Simulation summary

compound  space group  system  method  remark  result  observed
Zn2SSe  P3m1  -  HSE06@PBE  -  calculated smallest direct gap 2.525 eV  -
NaCl-type ZrS  -  -  PBE  -  volume 17.7 Å³/atom  ZrS (P4/nmm): volume 19.88 Å³/atom (diffraction)
Ta2VN3  P3  -  MACE-MPA-0 (machine-learned potential)  -  elastic constant C44 86.45 GPa; Poisson's ratio (Hill average) 0.350; longitudinal speed of sound in a polycrystal 5.902 km/s; transverse speed of sound in a polycrystal 2.833 km/s; elastic Debye temperature 430.0 K  -
L12 LaSn3  Pm-3m  +2.25% uniaxial strain along [001]  PBE  -  energy relative to the unstrained cell 1.690 meV/atom; uniaxial stress, positive in tension 0.956 GPa  -
MgGeN2  I-42d  -  PBEsol  -  density 4.412 g/cm³; mean distance to the nearest neighbour 1.925 Å; lattice constant a 4.695 Å; lattice constant c 8.533 Å; shortest distance from Mg to another atom 2.086 Å  MgGeN2 (Pna21): density 4.41 g/cm³ (X-ray density, X-ray powder diffraction)
Pt2SSe3  P-3m1  P-3m1 order with 12% unlike pairs  MACE-MPA-0 (machine-learned potential)  doubtful: it includes the strain energy of another functional's geometry  energy relative to the P-3m1 order with 25% unlike pairs 8.876 meV/atom  -
In2Al5BN8  P3m1  -  HSE06@PBE  -  calculated smallest direct gap 2.063 eV  -
RuFeNiAl  F-43m  -  PBE  -  lattice constant a 5.881 Å; density 7.922 g/cm³; mean distance to the nearest neighbour 2.546 Å; shortest distance from Al to its first shell of neighbours 2.546 Å; longest distance from Al to its first shell of neighbours 2.546 Å  -